{"compound": "Ca11CdW2O12F12 (120) surface", "space_group": "No. 1", "method": "r²SCAN+rVV10", "surface energy γ [J/m²]": 0.75}
{"compound": "KZnP", "space_group": "P63/mmc", "system": "(11-23) surface", "method": "r²SCAN", "surface energy γ [J/m²]": 0.55}
{"compound": "NaMg5Cr4Si5O20(AsO4)", "space_group": "I-4c2", "method": "r²SCAN+U", "ΔHf [eV atom⁻¹]": -2.75}
{"compound": "Ta5Au4C3", "space_group": "No. 156", "method": "r²SCAN", "calculated electronic band gap [eV]": 0.00}
{"compound": "RuOsTe4", "space_group": "No. 10", "method": "r²SCAN+rVV10", "theoretical density [g/cm³]": 9.68, "decomposition energy ΔEd (compound minus competing phases) [meV per atom]": 0, "cohesive energy (E_coh) [eV atom⁻¹]": 4.50}
{"compound": "PbCu7Mn4AlGe3Se16", "space_group": "P1", "method": "r²SCAN", "largest atom-resolved magnetic moment [Bohr magnetons]": 4.28, "Js [T]": 0.00, "FM stabilisation energy against the most favourable competing order [meV per magnetic atom]": -8}
{"compound": "Nb3AsS3 (21-31) surface", "space_group": "No. 176", "method": "r²SCAN+rVV10", "E_vac − EF [eV]": 4.12}
{"compound": "Al4CO4", "space_group": "No. 36", "method": "r²SCAN+rVV10", "mean atomic volume [Å3/atom]": 12.3, "experiment": "volume 12.46 Å³/atom (diffraction)"}
{"compound": "CsWO3F", "space_group": "No. 174", "method": "r²SCAN", "magnetic moment per atom [μB per atom]": 0.00}
{"compound": "hexagonal Ge2Sb2Te5", "method": "r²SCAN+D4", "mean atomic volume [Å3/atom]": 30.7}
{"compound": "La8PtUTa6O32", "space_group": "No. 1", "method": "r²SCANh", "magnetic moment per atom [μB per atom]": 0.00}
{"compound": "ZnSnClF3", "space_group": "No. 160", "method": "r²SCAN+rVV10", "magnetic moment per atom [μB per atom]": 0.00}
{"compound": "SbSBr", "space_group": "No. 62", "method": "r²SCAN+rVV10", "ΔHf [eV atom⁻¹]": -0.52}
{"compound": "La7Cu8RhO16", "space_group": "No. 2", "method": "r²SCANh", "mean atomic volume [Å3/atom]": 17.1}
{"compound": "Ca5Bi2Mg2TeI6", "space_group": "No. 156", "method": "HSE06", "mean atomic volume [Å3/atom]": 39.7}
{"compound": "ilmenite CdSnO3", "space_group": "R-3", "system": "gap: HSE06, wavelength: 589, thickness: 500", "method": "r²SCAN with independent particles and HSE06's gap, where absorption reaches 1 per μm", "remark": "by direct transitions alone, 0.47 eV above the indirect gap", "optical absorption edge taken at α = 1 μm⁻¹ [eV]": 3.31}
{"compound": "K7Pb4CuI16", "space_group": "No. 6", "method": "HSEsol", "ΔHf [eV atom⁻¹]": -1.12}
{"compound": "AlSi4C4N", "space_group": "Cmc21", "method": "HSE06", "calculated minimum vertical gap between the valence and conduction bands [eV]": 3.95}
{"compound": "Zr2Fe3Pd (21-31) surface", "space_group": "No. 166", "method": "r²SCAN", "E_vac − EF [eV]": 3.77}
{"compound": "Mo2Tc2C3 (20-21) surface", "space_group": "No. 194", "method": "PBEsol", "surface energy γ [J/m²]": 3.42}
{"compound": "Rb7LiHf22Te48", "space_group": "P1", "system": "(001) surface", "method": "r²SCAN+rVV10", "surface energy γ [J/m²]": 0.15}
{"compound": "Hf3NbO", "space_group": "Pm-3m", "method": "r²SCAN", "shear modulus μ [GPa]": 82, "Young modulus [GPa]": 210}
{"compound": "KBa3SrSiS4", "space_group": "I-4", "method": "r²SCAN", "magnetic moment per atom [μB per atom]": 0.00}
{"compound": "Sc2GaAlO6", "space_group": "No. 160", "method": "HSE06+D3", "calculated minimum vertical gap between the valence and conduction bands [eV]": 5.18, "theoretical density [g/cm³]": 4.48}
{"compound": "Zn8TeSe7", "space_group": "No. 216", "method": "r²SCAN", "magnetic moment per atom [μB per atom]": 0.00}
{"compound": "Mg3In4 (3-2-12) surface", "space_group": "No. 148", "method": "r²SCAN+rVV10", "E_vac − EF [eV]": 3.88}
{"compound": "Sc2Mg2Ru", "space_group": "I4/mmm", "method": "r²SCAN+rVV10", "magnetic moment per atom [μB per atom]": 0.00}
{"compound": "AgCu3O4", "space_group": "P2/m", "system": "(001) surface", "method": "r²SCAN", "E_vac − EF [eV]": 5.67}
{"compound": "Mg2V2O7", "space_group": "No. 15", "method": "HSE06", "calculated electronic band gap [eV]": 4.73}
{"compound": "TbMg", "space_group": "Pm-3m", "method": "r²SCAN", "theoretical density [g/cm³]": 5.54, "decomposition energy ΔEd (compound minus competing phases) [meV per atom]": -22, "DOS at the Fermi level [per eV per atom]": 1.31}
{"compound": "Na3CuSc2In2S8", "space_group": "No. 10", "method": "r²SCAN+rVV10", "bulk modulus B0 [GPa]": 61}
{"compound": "RhPd2Au3Be4 (001) surface", "space_group": "No. 38", "method": "RPBE", "ΔE_H (RPBE) [eV]": -0.14}